Computed values

rhombohedral Al3YO6 (R3)
functional: MACE-MPA-0 (machine-learned potential)
min. optical phonon freq. at Γ (imag. as negative): 160.4 1/cm

Co2SiO4 (Fd-3m), +3% biaxial strain in the (001) plane
functional: GGA-PBE
V/N: 10 Å3/atom
experiment: unstrained Co2SiO4 (Pnma): volume = 10.56 Å³/atom (300 K, diffraction)

monoclinic NbHfN2 (Cm)
functional: GGA-PBEsol
V/N: 11 Å3/atom

trigonal SnNb2O6 (P-3m1)
functional: SevenNet-0 (machine-learned potential)
remark: without LO-TO splitting
highest phonon wavenumber at q = 0 (without LO–TO splitting): 715 1/cm

hexagonal MoSnS4 (P-6m2), +3% uniaxial strain parallel to [0001]
functional: PBE+D3(BJ)
V/N: 20 Å3/atom

tetragonal YGe2NbO8 (I-4), uniaxial strain ∥ [100]: +2%, transverse dimensions constant
functional: SevenNet-l3i5 (machine-learned potential)
ΔE vs. the undeformed cell: 4.529 meV per atom
stress along the uniaxial loading direction (positive for tension): 6.528 GPa

monoclinic GaAlCs2S4 (C2), under biaxial strain of +2.4% in the (001) plane
functional: MS2
conduction-band effective mass: 0.42 m₀

tetragonal Mn2CsP2 (I4/mmm), under biaxial strain of +1.6% in the (001) plane
functional: r²SCAN
calculated band-gap energy: 0.0 eV

cubic Al4SbAs3 (P-43m), under biaxial strain of +1.5% in the (001) plane
functional: PET-OMAD-S+D3(BJ) (machine-learned potential)
ΔE vs. the undeformed cell: 3.076 meV per atom
mean in-plane stress (negative in compression): 1.357 GPa

γ-CuI (F-43m), +2% biaxial strain parallel to (111), zero out-of-plane strain
functional: GFN1-xTB (tight binding)
hole effective mass mh* harmonically averaged over directions: 0.958 m₀
ΔE vs. the undeformed cell: 8.755 meV per atom
mean in-plane stress (negative in compression): 2.257 GPa
experiment: unstrained CuI (γ, F-43m): hole mass = 1.4 m_e

orthorhombic BN (Fmm2)
functional: HSE06@PBE
calculated band-gap energy: 4.6 eV
experiment: BN (hexagonal, P63/mmc): band gap = 6.4 eV (approximate)

rhombohedral Ti5C2N3 (R-3m)
functional: GGA-PBEsol
a-axis lattice constant: 2.998 Å
c-axis lattice parameter: 36.74 Å
calculated density: 5.320 g/cm^3
average distance from each atom to its closest neighbor: 2.108 Å
minimum first-shell distance around Ti: 2.100 Å
longest Ti bond length in the first coordination shell: 2.145 Å

cubic InCuPdCo (F-43m)
functional: DFT-LDA
average Fermi velocity: 2.725 10⁵ m/s

tetragonal perovskite TiBaO3, under biaxial strain of -1% in the (001) plane
functional: PET-OMat-S (machine-learned potential)
remark: without LO-TO splitting
highest phonon wavenumber at q = 0 (without LO–TO splitting): 606 1/cm
experiment: unstrained TiBaO3 (P4mm): highest zone-centre phonon = 515 cm⁻¹ (single crystal, Raman)

Ni2SSe (P-4m2)
functional: GGA-PBE
V/N: 17 Å3/atom

PbSi2Ge3 (Cm)
functional: GGA-PBE
mean bond length between the Pb site and its 4 nearest neighbours: 2.698 Å

tetragonal SnFe2SrO6 (P4/mmm), under an applied pressure of 1.5 GPa
functional: GGA-PBEsol
V/N: 11 Å3/atom

GaAlP2 (P3m1), -0.8% uniaxial strain along [0001]
functional: GGA-PBE
V/N: 21 Å3/atom

TaRu3O8 (Cmmm)
functional: GGA-PBE
formation enthalpy: -1.5 eV/atom

4H-SiC (P63mc), at 12 GPa
functional: PET-MAD-S 1.6+D3(BJ) (machine-learned potential)
V/N: 10 Å3/atom
experiment: SiC (24-layer polytype, R3m) at ambient pressure: volume = 10.37 Å³/atom (diffraction)

orthorhombic Ta2LiNaS6 (Cmmm)
functional: GGA-PBEsol
near-Fermi-level density of states (DOS, window half-width ≈ 0.2 eV): 0.185 states/eV per atom

hexagonal NdSm (P6_3/mmc)
functional: MACE-MPA-0 (machine-learned potential)
V/N: 35 Å3/atom

hexagonal TiSiC2 (P6_3mc), under biaxial strain of -1% in the (0001) plane
functional: GGA-PBE
out-of-plane strain normal to (0001): 0.871 %

orthorhombic Nb2TaK3O9 (Cmmm), +0.5% uniaxial strain parallel to [010]
functional: GGA-PBEsol
V/N: 13 Å3/atom